{"formula": "ScLaInAlO₆", "sg": "R3", "xc": "SevenNet-l3i5 (machine-learned potential)", "elastic constant C44 [GPa]": 67.77, "Poisson's ratio (Hill average)": 0.294, "longitudinal speed of sound in a polycrystal [km/s]": 6.503, "transverse speed of sound in a polycrystal [km/s]": 3.514, "elastic Debye temperature [K]": 508.4}
{"formula": "CdSc₂Si₂O₈", "sg": "P-3c1", "xc": "MACE-MPA-0 (machine-learned potential)", "elastic constant C44 [GPa]": 19.15, "Poisson's ratio (Hill average)": 0.375, "longitudinal speed of sound in a polycrystal [km/s]": 5.824, "transverse speed of sound in a polycrystal [km/s]": 2.603, "elastic Debye temperature [K]": 357.1}
{"formula": "CdCuO2", "sg": "P4/mmm", "xc": "PET-OMat-S (machine-learned potential)", "elastic constant C44 [GPa]": 31.63, "Poisson's ratio (Hill average)": 0.397, "longitudinal speed of sound in a polycrystal [km/s]": 4.992, "transverse speed of sound in a polycrystal [km/s]": 2.067, "elastic Debye temperature [K]": 305.2}
{"formula": "L12 Pd₃Fe", "xc": "DFT (PBEsol)", "elastic constant C44 [GPa]": 109.9, "largest spin moment on one atom [μB]": 3.249, "Poisson's ratio (Hill average)": 0.327, "longitudinal speed of sound in a polycrystal [km/s]": 5.232, "transverse speed of sound in a polycrystal [km/s]": 2.656, "elastic Debye temperature [K]": 367.8, "experiment": "C44 = 90 GPa (L12 ordered (Cu3Au type), 80 K), ordered moment = 2.73 μB (AuCu3 type, for Fe, literature value, atomic order possibly incomplete)"}
{"formula": "Bi2Te3", "sg": "R-3m", "xc": "GFN1-xTB (tight binding)", "elastic constant C44 [GPa]": 33.37, "Poisson's ratio (Hill average)": 0.367, "experiment": "C44 = 25 GPa (Brillouin scattering near the c axis)"}
{"formula": "Au", "sg": "Fm-3m", "xc": "rSCAN", "elastic constant C44 [GPa]": 30.51, "experiment": "C44 = 42 GPa (fcc)"}
{"formula": "α-elemental chromium", "xc": "r2SCAN meta-GGA", "remark": "doubtful", "elastic constant C44 [GPa]": 98.59, "Poisson's ratio (Hill average)": 0.301, "longitudinal speed of sound in a polycrystal [km/s]": 7.726, "transverse speed of sound in a polycrystal [km/s]": 4.121, "elastic Debye temperature [K]": 612.5, "experiment": "C44 = 100.8 GPa (bcc, single crystal, 298 K), Poisson's ratio = 0.21 (isotropic), longitudinal speed of sound = 6.608 km/s (polycrystal, 293 K), transverse speed of sound = 4.03 km/s (polycrystal, 293 K), Debye temperature = 606 K (compiled low-temperature limit)"}
{"formula": "LiW₆Se₈", "sg": "R-3", "xc": "PET-OMAD-S (machine-learned potential)", "elastic constant C44 [GPa]": 40.30, "Poisson's ratio (Hill average)": 0.300, "longitudinal speed of sound in a polycrystal [km/s]": 3.037, "transverse speed of sound in a polycrystal [km/s]": 1.623, "elastic Debye temperature [K]": 199.1}
{"formula": "Mn₂CoNiGe₂", "sg": "P-6m2", "xc": "MACE-MPA-0 (machine-learned potential)", "elastic constant C44 [GPa]": 45.25, "Poisson's ratio (Hill average)": 0.297, "longitudinal speed of sound in a polycrystal [km/s]": 5.208, "transverse speed of sound in a polycrystal [km/s]": 2.800, "elastic Debye temperature [K]": 398.1}
{"formula": "MgLiP", "sg": "P-62m", "xc": "PET-OMat-S (machine-learned potential)", "elastic constant C44 [GPa]": 34.43}
{"formula": "CoNiCuAl", "sg": "I-4m2", "xc": "SevenNet-l3i5 (machine-learned potential)", "elastic constant C44 [GPa]": 98.75, "Poisson's ratio (Hill average)": 0.354, "longitudinal speed of sound in a polycrystal [km/s]": 6.128, "transverse speed of sound in a polycrystal [km/s]": 2.916, "elastic Debye temperature [K]": 431.8}
{"formula": "Pd8In3Bi", "sg": "P-6m2", "xc": "MACE-MPA-0 (machine-learned potential)", "elastic constant C44 [GPa]": 10.76, "Poisson's ratio (Hill average)": 0.413, "longitudinal speed of sound in a polycrystal [km/s]": 3.617, "transverse speed of sound in a polycrystal [km/s]": 1.393, "elastic Debye temperature [K]": 180.3}
{"formula": "In₃NPAs", "sg": "P3m1", "xc": "PET-OMAD-S (machine-learned potential)", "elastic constant C44 [GPa]": 23.98}
{"formula": "Al₆C₃As₂", "sg": "R-3m", "xc": "MACE-MPA-0 (machine-learned potential)", "elastic constant C44 [GPa]": 28.98}
{"formula": "Ru₂NiSi₆", "sg": "I4/mmm", "xc": "PET-OMat-S (machine-learned potential)", "elastic constant C44 [GPa]": 45.58}
{"formula": "NbSiC2", "sg": "R3m", "xc": "PET-OMat-S (machine-learned potential)", "elastic constant C44 [GPa]": 47.44, "Poisson's ratio (Hill average)": 0.315, "longitudinal speed of sound in a polycrystal [km/s]": 7.738, "transverse speed of sound in a polycrystal [km/s]": 4.022, "elastic Debye temperature [K]": 577.9}
{"formula": "WTiAl₁₀", "sg": "P312", "xc": "PET-OMat-S (machine-learned potential)", "elastic constant C44 [GPa]": 92.37}
{"formula": "Rb₂BaZnF₆", "sg": "P4/mmm", "xc": "PET-MAD-S 1.6+D3(BJ) (machine-learned potential)", "elastic constant C44 [GPa]": 6.09}
{"formula": "TiMoNi3Al3", "sg": "R3m", "xc": "PET-OMat-S (machine-learned potential)", "elastic constant C44 [GPa]": 45.82}
{"formula": "AgCuIn₂", "sg": "P3m1", "xc": "MACE-MPA-0 (machine-learned potential)", "elastic constant C44 [GPa]": 7.12, "Poisson's ratio (Hill average)": 0.437, "longitudinal speed of sound in a polycrystal [km/s]": 2.880, "transverse speed of sound in a polycrystal [km/s]": 0.965, "elastic Debye temperature [K]": 119.5}
{"formula": "RuCoInAl", "sg": "P4mm", "xc": "MACE-MPA-0 (machine-learned potential)", "elastic constant C44 [GPa]": 88.31, "Poisson's ratio (Hill average)": 0.286, "longitudinal speed of sound in a polycrystal [km/s]": 5.240, "transverse speed of sound in a polycrystal [km/s]": 2.870, "elastic Debye temperature [K]": 391.4}
{"formula": "Pb₃BPO₃", "sg": "P6₃/mmc", "xc": "r2SCAN+rVV10", "elastic constant C44 [GPa]": 17.27, "Poisson's ratio (Hill average)": 0.301, "longitudinal speed of sound in a polycrystal [km/s]": 3.345, "transverse speed of sound in a polycrystal [km/s]": 1.785, "elastic Debye temperature [K]": 226.7}
{"formula": "HfVN₂", "sg": "P-6m2", "xc": "SevenNet-0 (machine-learned potential)", "elastic constant C44 [GPa]": 60.14, "Poisson's ratio (Hill average)": 0.350, "longitudinal speed of sound in a polycrystal [km/s]": 5.934, "transverse speed of sound in a polycrystal [km/s]": 2.849, "elastic Debye temperature [K]": 439.0}
{"formula": "PdPt₄Ni₃", "sg": "P4mm", "xc": "EAM (force field)", "elastic constant C44 [GPa]": 90.24, "Poisson's ratio (Hill average)": 0.371, "longitudinal speed of sound in a polycrystal [km/s]": 4.291, "transverse speed of sound in a polycrystal [km/s]": 1.945, "elastic Debye temperature [K]": 275.6}
{"formula": "CdZn₅S₃Te₃", "sg": "P3m1", "xc": "PET-OMAD-S (machine-learned potential)", "elastic constant C44 [GPa]": 18.81, "Poisson's ratio (Hill average)": 0.315, "longitudinal speed of sound in a polycrystal [km/s]": 4.061, "transverse speed of sound in a polycrystal [km/s]": 2.110, "elastic Debye temperature [K]": 242.7}
{"formula": "AlRu", "sg": "Pm-3m", "case": "on the lattice of HfRu", "xc": "revPBE", "elastic constant C44 [GPa]": 51.29, "Poisson's ratio (Hill average)": 0.178, "longitudinal speed of sound in a polycrystal [km/s]": 4.437, "transverse speed of sound in a polycrystal [km/s]": 2.777, "elastic Debye temperature [K]": 351.5}
{"formula": "Al6PAs3Sb2", "sg": "P3m1", "xc": "PET-OMat-S (machine-learned potential)", "elastic constant C44 [GPa]": 27.90, "Poisson's ratio (Hill average)": 0.266, "Vickers hardness (empirical estimate) [GPa]": 5.039, "longitudinal speed of sound in a polycrystal [km/s]": 5.368, "transverse speed of sound in a polycrystal [km/s]": 3.030, "elastic Debye temperature [K]": 342.4}
{"formula": "Mg₂SnGeO₆", "sg": "R3", "xc": "MACE-MPA-0 (machine-learned potential)", "elastic constant C44 [GPa]": 69.01, "Poisson's ratio (Hill average)": 0.272, "longitudinal speed of sound in a polycrystal [km/s]": 7.092, "transverse speed of sound in a polycrystal [km/s]": 3.968, "elastic Debye temperature [K]": 593.0}
{"formula": "Ag₂HgSiTe₄", "sg": "I-42m", "xc": "SevenNet-0 (machine-learned potential)", "elastic constant C44 [GPa]": 11.40, "Poisson's ratio (Hill average)": 0.399, "longitudinal speed of sound in a polycrystal [km/s]": 2.834, "transverse speed of sound in a polycrystal [km/s]": 1.164, "elastic Debye temperature [K]": 122.9}
{"formula": "Cu2CdSiO4", "sg": "P-3m1", "xc": "MACE-MPA-0 (machine-learned potential)", "elastic constant C44 [GPa]": 26.32}
{"formula": "rhombohedral antimony(III) selenide", "xc": "revPBE+D3", "elastic constant C44 [GPa]": 23.20}
{"formula": "TaTiC", "sg": "P-3m1", "xc": "MACE-MPA-0 (machine-learned potential)", "elastic constant C44 [GPa]": 37.24, "Poisson's ratio (Hill average)": 0.334, "longitudinal speed of sound in a polycrystal [km/s]": 5.375, "transverse speed of sound in a polycrystal [km/s]": 2.681, "elastic Debye temperature [K]": 376.8}